Calculated properties

Cu2LuLaO4 (No. 164)
functional: GAM
elastic constant C33: 213.1 GPa
elastic constant C44: 13.47 GPa
Poisson's ratio (Hill average): 0.365
longitudinal speed of sound in a polycrystal: 4.832 km/s
transverse speed of sound in a polycrystal: 2.230 km/s
elastic Debye temperature: 289.8 K

CrPt7 (I4/mmm), +1.5% uniaxial strain along [001]
functional: DFT-PBEsol
remark: doubtful
energy relative to the unstrained cell: 2.356 meV/atom

MnNF (No. 31), at 8 GPa
functional: DFT-r2SCAN
largest spin moment on one atom: 2.474 μB

ZnSnPb2Te4 (No. 123), at 6 GPa
functional: TPSS
calculated band gap: 0.00 eV

tetragonal CaTiO3 (I4/mcm), -1.5% biaxial strain in the (001) plane
functional: PET-OMat-S (machine-learned potential)
volume: 11.3 Å³/atom
measured: unstrained CaTiO3 (I4/mcm): volume 11.76 Å³/atom (298 K, diffraction)

B2 NiAl (Pm-3m)
functional: optB88-vdW
longitudinal speed of sound in a polycrystal: 6.492 km/s
transverse speed of sound in a polycrystal: 3.388 km/s
elastic Debye temperature: 492.4 K

AlAgO2 (No. 194), +2.25% shear strain between [0001] and [11-20]
functional: r²SCAN0
calculated smallest direct gap: 5.276 eV

Sn5SSe5Te4 (P3m1), +1% biaxial strain in the (0001) plane
functional: rev-vdW-DF2
density of states within about 0.4 eV of the Fermi level: 0.401 states/eV per atom
energy relative to the unstrained cell: 1.218 meV/atom
mean in-plane stress, positive in tension: 0.731 GPa

C6H6Cl6FeO9Ru2 (P-1)
functional: rVV10
volume: 15.8 Å³/atom
measured: volume 16.04 Å³/atom (120 K, diffraction)

Ga2ZnV (No. 119)
functional: DFT-r2SCAN
formation energy: -0.14 eV/atom

ilmenite-type SnZnO3, -3% uniaxial strain along [0001]
functional: DFT-HSE06
mean transverse strain: 0.651 %

Ta6Ti2Zr (No. 12)
functional: DFT-r2SCAN
elastic Debye temperature: 228.5 K

Zn8Sn (I4/mmm)
functional: DFT-r2SCAN
remark: doubtful: the cell is unstable against strain in DFT
elastic constant C11: 71.14 GPa
elastic constant C12: 121.4 GPa
elastic constant C13: 44.25 GPa
elastic constant C33: 137.4 GPa
elastic constant C44: -10.36 GPa

ZrHf2GeO8 (No. 65)
functional: DFT-PBEsol
electron effective mass: 0.68 m_e

thortveitite-type Sc2Ge2O7
functional: vdW-DF
formation energy: -2.60 eV/atom

Ir5Cr (No. 65), spins 120° spiral
functional: DFT (LDA)
remark: doubtful: it includes the strain energy of another functional's geometry
energy relative to the parallel start: 18.75 meV per Cr atom

PtCo2V (No. 123)
functional: DFT-PBEsol
magnetic moment: 0.18 μB/atom

SnAgSb (No. 156), +1% biaxial strain in the (0001) plane, other dimensions held
functional: PET-OMAD-S (machine-learned potential)
energy relative to the unstrained cell: 1.875 meV/atom
mean in-plane stress, positive in tension: 1.199 GPa

Hg3BeS4 (No. 215), at 2 GPa
functional: DSH
calculated band gap: 1.49 eV

NiCr3Ta2 (No. 166)
functional: DFT-r2SCAN
volume: 13.3 Å³/atom

InAg3P2O8 (No. 12), +3% biaxial strain in the (001) plane
functional: DFT-r2SCAN
electron effective mass: 0.42 m_e

C4H3BrN2 (No. 14), at 3 GPa
functional: r²SCAN+D3(BJ)
longest distance from H to its first shell of neighbours: 1.085 Å
change in volume: -14.51 %

ordered Al0.5Ga0.5N (No. 156), at 3 GPa
functional: mBJ
electron effective mass: 0.29 m_e

MoP2 (No. 12)
functional: DFT-r2SCAN
bulk modulus: 186 GPa
measured: MoP2 (Cmc21): bulk modulus 238 GPa (equation-of-state fit to compression data)